[HSE06+D3(BJ)] ordered ZrS0.4Se1.6 in P-1, triclinic: calculated largest Eg near the Fermi energy = 1.072 eV, calculated HOMO-LUMO gap = 1.072 eV
[DFT (LDA)] MgZn2O3 in P-3m1, trigonal, neutral vacant O site (next to 6 Zn), 24-atom supercell: calculated largest Eg near the Fermi energy = 1.163 eV, calculated HOMO-LUMO gap = 1.163 eV; vs observed: MgZn2O3 (alloy, P63mc): band gap = 3.99 eV (film, optical transmission)
[TASK] Pb3S2Se in Cm, monoclinic, neutral vacant Pb site (site 4 of 6), 36-atom supercell: calculated largest Eg near the Fermi energy = 1.575 eV, calculated HOMO-LUMO gap = 0.000 eV
[DFT-HSE06] CuCrO2 (cuprous chromite) in Cmcm, orthorhombic, neutral vacant Cr site, 32-atom supercell: calculated largest Eg near the Fermi energy = 1.139 eV, calculated HOMO-LUMO gap = 0.911 eV, total spin moment ms of the cell = 2 μB, highest spin moment of any atom = 2.580 μB; vs observed: undoped CuCrO2 (R-3m): band gap = 3.2 eV
[DFT-HSE06] IrSnSe in P21/c, monoclinic, P dopant on a Sn site, 1 out of 12: calculated largest Eg near the Fermi energy = 0.409 eV, calculated HOMO-LUMO gap = 0.000 eV
[DFT-HSE06] Cu2CdSiS4 in Pmn21, I substituting for S (site 1 of 3), 1 in 16: calculated largest Eg near the Fermi energy = 1.987 eV, calculated HOMO-LUMO gap = 0.000 eV; vs observed: undoped Cu2CdSiS4 (orthorhombic, Pmn21): band gap = 2.45 eV
[MN12-SX] Pb3O4 (lead(II,IV) oxide) in P42/mbc, tetragonal, Si dopant on a Pb site (6-fold site), 1 out of 12: calculated largest Eg near the Fermi energy = 2.179 eV, calculated HOMO-LUMO gap = 2.179 eV; vs observed: undoped Pb3O4 (P42/mbc): band gap = 2.1 eV (powder, optical)
[DFT-HSE06] Sn6SiO8 in I-4m2, tetragonal, Na dopant on a Sn site, 1 out of 12 (remark: doubtful): calculated largest Eg near the Fermi energy = 1.481 eV, total spin moment ms of the cell = 0.250 μB, highest spin moment of any atom = 0.023 μB
[r2SCANh] RbAg3Br6 in P1, triclinic: calculated largest Eg near the Fermi energy = 2.571 eV
[DFT-r2SCAN] 1T-platinum disulfide, Zn dopant on a Pt site, 1 out of 9 (remark: doubtful: the moment doesn't fit the electron count, so bands are partly filled on this k-mesh): calculated largest Eg near the Fermi energy = 0.325 eV, calculated HOMO-LUMO gap = 0.000 eV; vs observed: undoped PtS2 (P-3m1): band gap = 0.7 eV (powder, quoted from Hulliger)
[DFT-HSE06] SrBi2ZrO6 in R3, Sn substituting for Bi (site 2 of 2), 1 in 8: calculated largest Eg near the Fermi energy = 1.930 eV, calculated HOMO-LUMO gap = 1.402 eV, total spin moment ms of the cell = 1 μB, highest spin moment of any atom = 0.180 μB
[RS-DDH] TiN3Cl3 in P-1, triclinic, Te dopant on a Cl site (site 2 of 3), 1 out of 12: calculated largest Eg near the Fermi energy = 2.344 eV, calculated HOMO-LUMO gap = 2.344 eV, total spin moment ms of the cell = 1 μB, highest spin moment of any atom = 0.662 μB
[B1WC] CaIrO3-type magnesium metagermanate, Mo dopant on a Mg site, 1 out of 6 (remark: doubtful: the moment doesn't fit the electron count, so bands are partly filled on this k-mesh): calculated largest Eg near the Fermi energy = 2.740 eV, calculated HOMO-LUMO gap = 0.000 eV, total spin moment ms of the cell = 2.25 μB, highest spin moment of any atom = 1.907 μB; vs observed: undoped MgGeO3 (Pbca): optical gap = 5.68 eV (polycrystal, 295 K, diffuse reflectance)
[DFT-PBEsol] Cd3PCl3 in Pm, monoclinic, N dopant on a P site, 1 out of 4: calculated largest Eg near the Fermi energy = 1.067 eV, calculated HOMO-LUMO gap = 1.067 eV; vs observed: undoped Cd3PCl3 (phase not stated): optical gap = 2.7 eV (UV-visible absorption)
[RS-DDH] ordered Mg0.5Hg0.5S in Pmc21, orthorhombic, neutral vacant S site (site 2 of 2), 32-atom supercell: calculated largest Eg near the Fermi energy = 2.710 eV, calculated HOMO-LUMO gap = 2.710 eV
[HISS+SOC] rock-salt scandium nitride: calculated largest Eg near the Fermi energy = 1.450 eV, calculated HOMO-LUMO gap = 1.450 eV; vs observed: band gap = 1.2 eV (rock salt, ARPES)
[DFT-r2SCAN] LiSb3O8 in P21/c, monoclinic, neutral O self-interstitial, 48-atom supercell: calculated largest Eg near the Fermi energy = 1.718 eV, calculated HOMO-LUMO gap = 1.718 eV
[r2SCANh] CuAsF5 in C2/c, monoclinic (remark: not the ground state; doubtful): calculated largest Eg near the Fermi energy = 3.329 eV
[B3LYP] Ba2NH in R3m, P substituting for N, 1 in 7: calculated largest Eg near the Fermi energy = 2.741 eV, calculated HOMO-LUMO gap = 2.741 eV
[DFT-HSE06] HfSn3S5Se3 in Cm, monoclinic: calculated largest Eg near the Fermi energy = 1.104 eV, calculated HOMO-LUMO gap = 1.104 eV
[GW (G0W0@r2SCAN)] CuAsO4 in C2/c, monoclinic: calculated largest Eg near the Fermi energy = 2.909 eV, calculated HOMO-LUMO gap = 2.909 eV
[DFT-HSE06] MgAl4O7 in C2/c, monoclinic: calculated largest Eg near the Fermi energy = 6.179 eV, calculated HOMO-LUMO gap = 6.179 eV
[B1WC] ordered Mg0.75Hg0.25S in Cmmm, orthorhombic, As dopant on a S site (next to 2 Hg and 4 Mg), 1 out of 16 (remark: doubtful): calculated largest Eg near the Fermi energy = 0.566 eV, total spin moment ms of the cell = 0.250 μB, highest spin moment of any atom = 0.060 μB
[DD-r2SCANH] BiGaO3 in Pcca, Zr substituting for Bi, 1 in 8 (remark: doubtful): calculated largest Eg near the Fermi energy = 1.757 eV
[TASK] Al5As4Sb in Cm, Te substituting for As (site 2 of 4), 1 in 20: calculated largest Eg near the Fermi energy = 1.883 eV, calculated HOMO-LUMO gap = 0.000 eV
[DD-RSH-CAM] hexagonal gallium(III) sulfide, Li dopant on a Ga site (site 1 of 2), 1 out of 12: calculated largest Eg near the Fermi energy = 3.449 eV, calculated HOMO-LUMO gap = 3.449 eV; vs observed: undoped Ga2S3 (monoclinic, Cc): band gap = 3.05 eV (single crystal, 300 K, thermoreflectance)
[DFT-HSE06] Cd5ZnSe2Te4 in P3m1, neutral Cd-on-Zn antisite, 48-atom cell: calculated largest Eg near the Fermi energy = 1.151 eV, calculated HOMO-LUMO gap = 1.151 eV
[CAM-B3LYP] Hg3Zn5S7Se in P3m1: calculated largest Eg near the Fermi energy = 3.911 eV, calculated HOMO-LUMO gap = 3.911 eV
[HISS] ordered AgAlS0.5Te1.5 in C2, monoclinic, Sb dopant on a S site, 1 out of 6: calculated largest Eg near the Fermi energy = 1.257 eV, calculated HOMO-LUMO gap = 0.905 eV, total spin moment ms of the cell = 1 μB, highest spin moment of any atom = 0.275 μB
[GW (G0W0@r2SCAN)] MgZrTiO5 in Cmc21, orthorhombic: calculated largest Eg near the Fermi energy = 5.604 eV, calculated HOMO-LUMO gap = 5.604 eV
[DD-PBE0] ordered PbHf0.75Ti0.25O3 in Pm, monoclinic: calculated largest Eg near the Fermi energy = 4.237 eV, calculated HOMO-LUMO gap = 4.237 eV
[DFT-HSE06] Cs4Fe2O5 in C2/c, monoclinic (remark: not the ground state): calculated largest Eg near the Fermi energy = 2.851 eV, calculated HOMO-LUMO gap = 2.851 eV, highest spin moment of any atom = 3.862 μB